First-principles data

Calculations on WRu$_{2}$Ag in Ama2 (on the lattice of WRu2Ir) with DFT (r2SCAN) yield an average DOS within approximately ±0.2 eV of the Fermi level of 0.740 states/eV per atom.
With HISS, we obtain for Sc3PdC in I4/mcm an average DOS within approximately ±0.2 eV of the Fermi level of 0.600 states/eV per atom.
Calculations on Cd$_{2}$Pb$_{2}$P$_{3}$Sb in C2 with PET-OMat-S (machine-learned potential) yield a VRH shear modulus G of 18.30 GPa, a polycrystalline Young's modulus (Hill) of 48.00 GPa, a ν$_{VRH}$ of 0.311, a v$_{L}$ (polycrystal) of 3.370 km s⁻¹, a S-wave velocity of the polycrystalline material of 1.764 km s⁻¹ and a Debye temperature from elastic constants of 188.8 K.
Calculations on Ga$_{2}$NP in R3m with DFT (r2SCAN) yield a mean atomic volume of 15.6 Å³ per atom.
Calculations on Cd$_{2}$Zn$_{4}$Se$_{3}$Te$_{3}$ in P3m1 with DFT (r2SCAN) yield an electron effective mass m* of 0.11 m_0.
With DFT (PBEsol), we obtain for Mg2CdSe2Te in Cmc21 a lowest zone-centre optic mode frequency (negative when imaginary) of 37.81 cm^-1, a direction-averaged optical dielectric constant of 5.857 and a direction-averaged n(0) of 2.420.
Calculations on SrRhSn in P4/nmm (+3% uniaxial strain along [110]) with rev-vdW-DF2 (remark: without LO-TO splitting) yield a highest optical phonon frequency at Γ of 172 cm^-1.
With optB86b-vdW, we obtain for YScIn2N4 in P2/m (remark: doubtful: it includes the strain energy of another functional's geometry) a ΔE$_{f}$ of -0.94 eV/atom.
With DFT (LDA), we obtain for RuCu in P4/mmm a calculated bandgap of 0.00 eV.
With PET-OMAD-S (machine-learned potential), we obtain for In$_{5}$N$_{2}$PAs$_{2}$ in R3m (+2.4% biaxial strain in the (0001) plane) a mean atomic volume of 22.9 Å³ per atom.
With DFT (PBEsol), we obtain for Ta$_{2}$Ir in I4/mcm a resistivity–mean free path product in the basal plane of 15.04 10⁻¹⁶ Ω m², a (ρλ)_c of 12.36 10⁻¹⁶ Ω m², a ν$_{VRH}$ of 0.352, a v$_{L}$ (polycrystal) of 4.553 km s⁻¹, a S-wave velocity of the polycrystalline material of 2.175 km s⁻¹ and a Debye temperature from elastic constants of 282.8 K.
Calculations on MgCd3SeTe3 in P3m1 (-0.75% uniaxial strain along [11-20]) with PET-MAD-S 1.6 (machine-learned potential) yield a lowest zone-centre optic mode frequency (negative when imaginary) of 18.96 cm^-1.
Calculations on FeAu$_{3}$ in I4/mmm with DFT (r2SCAN) yield an average DOS within approximately ±0.2 eV of the Fermi level of 0.453 states/eV per atom, an average electron speed at the Fermi level of 5.742 10⁵ m/s, a degree of spin polarisation around E$_{F}$ of -40.72 % and a maximum local spin moment of 3.436 Bohr magnetons. In the lab, FeAu3 (alloy, Fm-3m) shows an ordered moment of 3 μB (for Fe, SQUID magnetometry).
With DFT (PBEsol), we obtain for PtFe2 in Fm-3m a ΔE$_{f}$ of 0.47 eV/atom.
Calculations on Ti$_{3}$NbAl$_{4}$ in Pm with AM05 (remark: doubtful: it includes the strain energy of another functional's geometry) yield an alloy formation enthalpy from the Pnma parent compounds TiAl and NbAl of -4.740 meV atom⁻¹.
Calculations on La2O2Se in P-3m1 (at 0.5 GPa) with DFT (PBEsol) yield a mean atomic volume of 20.0 Å³ per atom. Experimentally, La2O2Se (P-3m1) at ambient pressure has a volume of 20.44 Å³/atom (diffraction).
With MACE-MPA-0 (machine-learned potential), we obtain for Sc3CoAl3Ga2 in P-62m a compression modulus of 95 GPa.
With HSE06+D3(BJ), we obtain for WSCl4 in P-1 a calculated lowest direct bandgap of 2.784 eV.
With AM05, we obtain for Ba2SH2 in P-3m1 a hole eff. mass (directional harmonic avg.) of 0.673 m_0.
Calculations on Sc$_{4}$AsSbPBi in P2/m with r²SCAN+rVV10 yield an average DOS within approximately ±0.4 eV of the Fermi level of 0.142 states/eV per atom.
With PET-OMat-S (machine-learned potential), we obtain for HfNbVN$_{3}$ in P312 a C$_{44}$ of 156.2 GPa, a ν$_{VRH}$ of 0.288, a v$_{L}$ (polycrystal) of 6.921 km s⁻¹, a S-wave velocity of the polycrystalline material of 3.779 km s⁻¹ and a Debye temperature from elastic constants of 567.0 K.
Calculations on RbSrBiBr$_{6}$ in P312 with hybrid DFT (HSE06) (remark: without LO-TO splitting) yield a highest optical phonon frequency at Γ of 155 cm^-1.
With TPSS, we obtain for RuNi3Si8 in Pm-3m an average DOS within approximately ±0.4 eV of the Fermi level of 0.238 states/eV per atom.
Calculations on MoGeSi in I4mm with MACE-MPA-0 (machine-learned potential) yield a ΔE$_{f}$ of -0.30 eV/atom.